{"formula": "CuHgF5", "sg": "C2/m", "xc": "DFT-r2SCAN", "cell volume per atom [Å³/atom]": 13.4}
{"formula": "tetragonal LiAg₃Cu₄Al₈Te₁₆", "sg": "I4̄", "xc": "HSEsol", "cell volume per atom [Å³/atom]": 28.2}
{"formula": "Zr16In8N7F", "sg": "P-3m1", "case": "no spin", "xc": "DFT-r2SCAN", "cell volume per atom [Å³/atom]": 17.6}
{"formula": "orthorhombic MnFeSiO₅", "sg": "Pnnm", "xc": "r2SCAN+U", "cell volume per atom [Å³/atom]": 12.3}
{"formula": "ZrTeSe", "sg": "P21/m", "xc": "r2SCAN+rVV10", "cell volume per atom [Å³/atom]": 28.9}
{"formula": "SrZrO3", "sg": "Pnma", "xc": "r2SCAN0", "cell volume per atom [Å³/atom]": 13.7, "measured": "volume 13.79 Å³/atom (diffraction)"}
{"formula": "rhombohedral MnCo", "sg": "R3̄m", "case": "non-spin-polarized", "xc": "DFT-r2SCAN", "cell volume per atom [Å³/atom]": 10.2}
{"formula": "As2Se3", "sg": "P21/c", "xc": "HSE06+D3", "cell volume per atom [Å³/atom]": 23.7, "measured": "volume 25.62 Å³/atom (diffraction)"}
{"formula": "monoclinic Y₅Os₂O₁₂", "sg": "C2/m", "xc": "DFT-r2SCAN", "cell volume per atom [Å³/atom]": 13.1}
{"formula": "hexagonal Zr₂GeTe", "sg": "P6₃/mmc", "xc": "DFT-r2SCAN", "cell volume per atom [Å³/atom]": 22.7}
{"formula": "monoclinic TaNb₄Se₂S₂", "sg": "C2/m", "xc": "DFT (LDA)", "cell volume per atom [Å³/atom]": 17.2}
{"formula": "monoclinic NaInW₂O₈ (sodium indium tungstate)", "sg": "P2/c", "xc": "r2SCAN+rVV10", "cell volume per atom [Å³/atom]": 12.2, "measured": "volume 12.27 Å³/atom (diffraction)"}
{"formula": "orthorhombic Dy₂Ni₂Hg", "sg": "Cmmm", "xc": "DFT-r2SCAN", "cell volume per atom [Å³/atom]": 19.7}
{"formula": "rhombohedral CdAl₄As₄Se", "sg": "R3m", "xc": "HSE06+D3", "cell volume per atom [Å³/atom]": 23.0}
{"formula": "trigonal HgGeB₄C₁₆N₁₆", "sg": "P3̄m1", "xc": "HSE06+D3", "cell volume per atom [Å³/atom]": 16.4}
{"formula": "ZrNI", "sg": "R-3m", "xc": "r2SCAN+rVV10", "cell volume per atom [Å³/atom]": 21.1}
{"formula": "CoNi6Cu", "sg": "R-3m", "xc": "DFT-r2SCAN", "cell volume per atom [Å³/atom]": 10.7}
{"formula": "Ac2TlGe2", "sg": "P4/mbm", "xc": "DFT-r2SCAN", "cell volume per atom [Å³/atom]": 30.0}
{"formula": "Cu2GaAlO4", "sg": "P2/m", "xc": "DFT-r2SCAN", "cell volume per atom [Å³/atom]": 10.4}
{"formula": "orthorhombic MgAl₂O₄ (magnesium aluminum oxide)", "sg": "Imma", "xc": "DFT-r2SCAN", "cell volume per atom [Å³/atom]": 9.4, "measured": "MgAl2O4 (Fd-3m): volume 9.42 Å³/atom (diffraction)"}
{"formula": "orthorhombic Lu₂FeCo₂", "sg": "Immm", "xc": "DFT-r2SCAN", "cell volume per atom [Å³/atom]": 16.9}
{"formula": "L12 zirconium trialuminide", "sg": "Pm3̄m", "xc": "DFT-r2SCAN", "cell volume per atom [Å³/atom]": 17.0, "measured": "ZrAl3 (I4/mmm): volume 17.28 Å³/atom (diffraction)"}
{"formula": "Ti4MoN4", "sg": "I4/m", "xc": "DFT-r2SCAN", "cell volume per atom [Å³/atom]": 10.4}
{"formula": "BiScSe3", "sg": "R3m", "xc": "rev-vdW-DF2", "cell volume per atom [Å³/atom]": 26.4}
{"formula": "monoclinic Zr₂CoSi₂", "sg": "C2/m", "xc": "DFT-r2SCAN", "cell volume per atom [Å³/atom]": 16.0}
{"formula": "triclinic Y₆Bi₁₇CrO₃₆", "sg": "P1", "xc": "r2SCANh", "cell volume per atom [Å³/atom]": 16.9}
{"formula": "orthorhombic La₃LuSe₆", "sg": "Pnnm", "xc": "DFT-r2SCAN", "cell volume per atom [Å³/atom]": 27.4, "measured": "volume 26.68 Å³/atom (193 K, diffraction)"}
{"formula": "hexagonal Ca₃Ni₈In₄", "sg": "P6₃mc", "xc": "DFT-PBEsol", "cell volume per atom [Å³/atom]": 16.8, "measured": "volume 17.55 Å³/atom (diffraction)"}
{"formula": "CaCu16Hg7Ge8S32", "sg": "Cm", "case": "no spin", "xc": "r2SCANh", "cell volume per atom [Å³/atom]": 20.0}
{"formula": "GeSi7", "sg": "P-43m", "xc": "r2SCAN+rVV10", "cell volume per atom [Å³/atom]": 20.3}
{"formula": "tetragonal Cu₆TiMoSe₈", "sg": "P4̄2m", "xc": "DFT-r2SCAN", "cell volume per atom [Å³/atom]": 21.9}
{"formula": "orthorhombic SrCa₂O₃", "sg": "Immm", "xc": "DFT-r2SCAN", "cell volume per atom [Å³/atom]": 14.9}